Experiment gives unstrained ZrCl3 (P63/mcm) a = 6.383, c = 6.139 Å. When ZrCl3 (P63/mcm) (under +1.6% of biaxial strain in the (0001) plane) is calculated with rev-vdW-DF2, the unit-cell parameter a is 6.468 Å and the unit-cell edge length c is 6.021 Å.
We ran PBE on VCoNiSi6 (I4mm) and found that its unit-cell parameter a is 3.622 Å, its unit-cell edge length c is 18.85 Å, its ρ is 4.527 g/cm^3, its mean nearest-neighbour (NN) spacing is 2.342 Å and its shortest interatomic distance is 2.281 Å.
When As at the Te position (As$_{\mathrm{Te}}$) in InTe (#194) (25% As) is calculated with PBE+D3(BJ), the unit-cell parameter a is 4.287 Å, the unit-cell edge length c is 16.84 Å, the average distance from the impurity site to the 3 nearest atoms is 2.639 Å and the per-atom volume change ΔV/V$_0$ is -5.441 %.
Experiment gives unstrained Se (grey, hexagonal (A8), P3121) a = 4.364, c = 4.959 Å (293 K). We ran PBE+D3(BJ) on Se (#152) (under +3% of biaxial strain in the (0001) plane) and found that its unit-cell parameter a is 4.183 Å and its unit-cell edge length c is 5.049 Å.
In experiments on Zr2AlC (P63/mmc), a = 3.324, c = 14.571 Å (polycrystal, XRD). We ran PBEsol on Zr2AlC MAX phase (P63/mmc) and found that its unit-cell parameter a is 3.292 Å and its unit-cell edge length c is 14.52 Å.
We ran r²SCAN on Sb at the Sn position (Sb$_{\mathrm{Sn}}$) (site 2 of 2) in VSn$_2$ (#70) (12.5% Sb) and found that its unit-cell parameter a is 5.449 Å, its unit-cell parameter b is 9.433 Å, its unit-cell edge length c is 18.75 Å, its average distance from the impurity site to the 15 nearest atoms is 3.258 Å and its per-atom volume change ΔV/V$_0$ is -0.221 %.
We ran r²SCAN+D3(BJ) on S at the Te position (S$_{\mathrm{Te}}$) (site 3 of 3) in BiSb$_3$Se$_3$Te$_3$ (#8) (1 in 9) and found that its unit-cell parameter a is 7.211 Å, its unit-cell parameter b is 4.157 Å, its unit-cell edge length c is 20.10 Å, its average distance from the impurity site to the 3 nearest atoms is 2.673 Å and its per-atom volume change ΔV/V$_0$ is -1.320 %.
In experiments on LiC (Immm), a = 3.652, b = 4.831, c = 5.434 Å (diffraction, on the paper's own axes). We ran PBE on LiC (#71) (under -1% of biaxial strain in the (001) plane) and found that its unit-cell parameter a is 3.592 Å, its unit-cell parameter b is 4.782 Å and its unit-cell edge length c is 5.387 Å.
When ScInSi$_2$O$_7$ (#5) is calculated with PBEsol, the unit-cell parameter a is 6.567 Å, the unit-cell parameter b is 8.570 Å and the unit-cell edge length c is 4.711 Å.
We ran PBEsol on Mn at the Ta position (Mn$_{\mathrm{Ta}}$) in TaNbCr$_4$ (#216) (1 in 4) and found that its unit-cell parameter a is 6.829 Å, its average distance from the impurity site to the 16 nearest atoms is 2.836 Å and its per-atom volume change ΔV/V$_0$ is -1.372 %.
When Cu at the Zn position (Cu$_{\mathrm{Zn}}$) in hexagonal ZnSe (under +2% of biaxial strain in the (0001) plane, 5.56% Cu) is calculated with PBEsol, the unit-cell parameter a is 4.059 Å, the unit-cell edge length c is 6.444 Å, the average distance from the impurity site to the 4 nearest atoms is 2.410 Å and the per-atom volume change ΔV/V$_0$ is -0.340 %.
We ran r²SCAN on Te at the Sb position (Te$_{\mathrm{Sb}}$) (site 5 of 6) in In$_2$Ga$_3$AlSb$_6$ (#1) (1 in 12) and found that its unit-cell parameter a is 4.493 Å, its unit-cell parameter b is 7.744 Å, its unit-cell edge length c is 11.76 Å, its average distance from the impurity site to the 4 nearest atoms is 2.837 Å and its per-atom volume change ΔV/V$_0$ is 1.627 %.
When Hf$_4$TiC$_5$ (#12) is calculated with PBEsol, the unit-cell parameter a is 10.69 Å, the unit-cell parameter b is 3.230 Å, the unit-cell edge length c is 7.897 Å, the ρ is 11.49 g/cm^3, the mean nearest-neighbour (NN) spacing is 2.255 Å and the conventional-cell β is 119.5 °.
We ran PBEsol on Ge at the Ga position (Ge$_{\mathrm{Ga}}$) in GaAl$_4$N$_5$ (#160) (1 in 4) and found that its unit-cell parameter a is 3.113 Å, its unit-cell edge length c is 38.08 Å, its average distance from the impurity site to the 4 nearest atoms is 1.884 Å and its per-atom volume change ΔV/V$_0$ is -0.063 %.
We ran PBEsol on ZrTaSe2Te2 (P2/m) and found that its unit-cell parameter a is 6.338 Å, its unit-cell parameter b is 3.609 Å and its unit-cell edge length c is 6.566 Å.
We ran PBEsol on Mg$_6$ZnS$_7$ (#166) and found that its unit-cell parameter a is 3.647 Å and its unit-cell edge length c is 62.47 Å.
We ran PBE+D3(BJ) on WMo3S8 (Pmm2) and found that its unit-cell parameter a is 3.149 Å, its unit-cell parameter b is 12.09 Å and its unit-cell edge length c is 5.457 Å.
We ran r²SCAN on W at the Zr position (W$_{\mathrm{Zr}}$) in HfZrN$_2$ (#2) (1 in 8) and found that its unit-cell parameter a is 3.201 Å, its unit-cell parameter b is 5.536 Å, its unit-cell edge length c is 5.621 Å, its average distance from the impurity site to the 6 nearest atoms is 2.288 Å and its per-atom volume change ΔV/V$_0$ is -0.918 %.
When C at the N position (C$_{\mathrm{N}}$) (site 4 of 4) in GaAl$_3$N$_4$ (#156) (under +3% of biaxial strain in the (0001) plane, 25% C) is calculated with PBEsol, the unit-cell parameter a is 3.224 Å, the unit-cell edge length c is 10.36 Å, the average distance from the impurity site to the 4 nearest atoms is 2.026 Å and the per-atom volume change ΔV/V$_0$ is 4.464 %.
We ran PBE on Ga at the In position (Ga$_{\mathrm{In}}$) (4-fold site) in In$_2$CS (#160) (1 in 26) and found that its unit-cell parameter a is 3.841 Å, its unit-cell edge length c is 20.08 Å, its d$_{avg}$ (doped site to nearest atom) is 1.965 Å and its per-atom volume change ΔV/V$_0$ is -0.838 %.
We ran r²SCAN on ZrGe$_3$O$_8$ (#71) and found that its unit-cell parameter a is 5.985 Å, its unit-cell parameter b is 6.337 Å and its unit-cell edge length c is 6.510 Å.
When Ga at the Al position (Ga$_{\mathrm{Al}}$) in zincblende AlP (#216) (1 in 16) is calculated with PBEsol, the unit-cell parameter a is 5.469 Å, the average distance from the impurity site to the 4 nearest atoms is 2.363 Å and the per-atom volume change ΔV/V$_0$ is -0.102 %.
We ran PBE+D3(BJ) on Zn at the In position (Zn$_{\mathrm{In}}$) (site 2 of 2) in gamma-InSe (1 in 14) and found that its unit-cell parameter a is 4.040 Å, its unit-cell edge length c is 24.43 Å, its average distance from the impurity site to the 4 nearest atoms is 2.525 Å and its per-atom volume change ΔV/V$_0$ is -1.810 %.
When Se at the S position (Se$_{\mathrm{S}}$) in a sheet of TaS$_2$ (1 in 24) is calculated with r²SCAN, the unit-cell parameter a is 3.389 Å, the thickness t measured between outermost atomic centres is 3.255 Å, the average distance from the impurity site to the 3 nearest atoms is 2.597 Å and the areal strain based on area per atom is 0.229 %.